formula, symmetry, system, method, remark, result, lab value
Al₅P₃As₂, Imm2, -, PBEsol+D3, -, formation energy per atom -0.51 eV per atom, -
Mg₃BN₃ (magnesium boron nitride), P6₃/m, at a pressure of 6 GPa, PET-OMAD-S (machine-learned potential), -, cell volume per atom 9.7 Å^3/atom, Mg3BN3 (P63/mmc) at ambient pressure: volume = 12.46 Å³/atom (diffraction)
Mg₂Zn₂S₃Te, Cmmm, -, PET-OMat-S (machine-learned potential), -, cell volume per atom 19.3 Å^3/atom, -
ScRh₃B₂, P6/mmm, -, PET-MAD-S 1.6 (machine-learned potential), without LO-TO splitting, highest Γ-point phonon frequency 644 cm^-1, -
Mn2CoNi9, P-3m1, -, HSE, -, density of electronic states g(E) within roughly 0.4 eV on either side of the Fermi level 0.267 states/eV per atom; electron spin polarization in an energy window around E_F -19.30 %; highest spin magnetic moment among all atomic sites 3.945 μB, -
In₅N₄P, R3m, -, GGA-PBEsol, -, elastic-constant Debye temperature T_D 321.2 K, -
Sn₃Ge₂CPb₂, R3m, -, rev-vdW-DF2, -, density of electronic states g(E) within roughly 0.4 eV on either side of the Fermi level 0.278 states/eV per atom, -
MgZnSeTe, Cc, -, LDA+U, -, effective mass of electrons 0.13 m₀, -
Cu₂In₂SSe₃, C2, -, HISS+SOC, -, hole effective mass (harmonic mean over directions) 0.283 m₀, -
CsKAg₂ZrS₄, P2, under biaxial strain of +2.4% in the (010) plane, r2SCAN+D3(BJ)-ATM, -, cell volume per atom 28.7 Å^3/atom, -
gupeiite (triiron silicide), -, "under uniaxial strain of -2.4% in the [001] direction, other dimensions fixed", DFT-LDA, -, density of electronic states g(E) within roughly 0.2 eV on either side of the Fermi level 1.032 states/eV per atom; avg. Fermi velocity v_F 1.687 10⁵ m/s; electron spin polarization in an energy window around E_F 50.30 %; highest spin magnetic moment among all atomic sites 2.232 μB; σ_uniaxial (tensile > 0) -9.547 GPa, "unstrained Fe3Si (DO3, Fm-3m): ordered moment = 2.3 μB (for Fe, B site, neutron diffraction)"
Zr₂TiPd₃Zn₆, Imm2, -, WC, -, cell volume per atom 15.1 Å^3/atom, -
LaPd3Si, P4mm, -, MACE-MPA-0 (machine-learned potential), without LO-TO splitting, highest Γ-point phonon frequency 346 cm^-1, -
Nb₂ZrC₃, Immm, -, HSE, -, formation energy per atom -0.81 eV per atom, -
LaScCu₂O₄, P-3m1, -, GGA-PBEsol, doubtful: two programs disagree under PBEsol, hole effective mass (harmonic mean over directions) 1.483 m₀, -
C₃Ge₂Si, Imm2, -, PET-MAD-S 1.6 (machine-learned potential), -, VRH shear modulus G 138.6 GPa; Hill-averaged Young's modulus 327.5 GPa; Voigt-Reuss-Hill Poisson ratio ν_VRH 0.182; polycrystalline P-wave velocity 8.476 km s⁻¹; polycrystalline transverse sound velocity 5.286 km s⁻¹; elastic-constant Debye temperature T_D 764.2 K, -
InAlPSb, R3m, uniaxial [1-100] strain of +2.4%, MACE-MPA-0 (machine-learned potential), without LO-TO splitting, highest Γ-point phonon frequency 401 cm^-1, -
Rh₄Fe, I4/m, -, v2-sregTM, not the ground state, density of electronic states g(E) within roughly 0.2 eV on either side of the Fermi level 1.179 states/eV per atom; electron spin polarization in an energy window around E_F 9.37 %; highest spin magnetic moment among all atomic sites 3.049 μB, -
Cd₇S₄TeSe₂, Cm, -, SOGGA, -, hole effective mass (harmonic mean over directions) 0.242 m₀; mixing enthalpy with respect to Imm2 Cd₇S₄Se₃ and Imm2 Cd₇S₄Te₃ 1.268 meV atom⁻¹, -
Rb₂SeI₆, Fm-3m, -, PET-MAD-S 1.6 (machine-learned potential), -, VRH shear modulus G 5.93 GPa; Hill-averaged Young's modulus 15.12 GPa; elastic modulus C11 16.84 GPa; elastic modulus C12 8.38 GPa; elastic modulus C44 7.44 GPa; Voigt-Reuss-Hill Poisson ratio ν_VRH 0.275, -
BeLiAgGeS₄, I-4, -, GW (G0W0 from r2SCAN), -, theoretical direct band gap 2.892 eV, -
In₂GaAlSb₂As₂, P1, -, PET-OMat-S+D3(BJ) (machine-learned potential), -, cell volume per atom 28.5 Å^3/atom, -
CsMg₄SbBi₂, P4/mmm, -, DFT-LDA, -, K_0 25 GPa, -
Au₂Pd₂In, C2/m, -, r²SCAN, -, cell volume per atom 16.9 Å^3/atom, -